DFT results

- alpha-Hf: DFT-r2SCAN (remark: doubtful) volume 22.2 Å³/atom [measured: volume 22.38 Å³/atom (diffraction)]
- Ga2In2P3Sb (space group Cm): DFT-PBEsol formation energy -0.15 eV/atom
- MoAl5 (space group R-3c): DFT-PBEsol density of states within about 0.4 eV of the Fermi level 0.269 states/eV per atom, energy relative to the P321 structure 2.08 meV/atom
- SnCuBaF6 (space group C2): DFT-r2SCAN magnetic moment 0.11 μB/atom
- FeLaSi3 (space group I4mm), -3% uniaxial strain along [110]: DFT-HSE06 density of states within about 0.2 eV of the Fermi level 0.313 states/eV per atom
- CaMg3Ge8O20 (space group Pm): DFT-PBEsol electron effective mass 0.30 m_e
- Al7PAs2Sb4 (space group R3m), at 4 GPa: DFT-PBEsol volume 24.6 Å³/atom
- Zn5Au (space group F-43m): HSEsol (remark: doubtful: it includes the strain energy of another functional's geometry) energy relative to the Cmmm structure 62.87 meV/atom
- Pb2KRbAs2 (space group P3m1): DFT-PBEsol formation energy -0.31 eV/atom
- Na2ScSbTe4 (space group P2/m): DFT-PBEsol hole mass (harmonic mean over directions) 0.252 m_e, shear modulus (Hill average) 19.34 GPa, Young's modulus (Hill average) 48.54 GPa, Poisson's ratio (Hill average) 0.255, longitudinal speed of sound in a polycrystal 3.406 km/s
- YSc4N5 (space group R-3m), -2% uniaxial strain along [1-100]: MACE-MPA-0 (machine-learned potential) energy relative to the unstrained cell 5.487 meV/atom, uniaxial stress, positive in tension -7.266 GPa
- MgAlInSnO6 (space group R3): DFT-r2SCAN volume 10.9 Å³/atom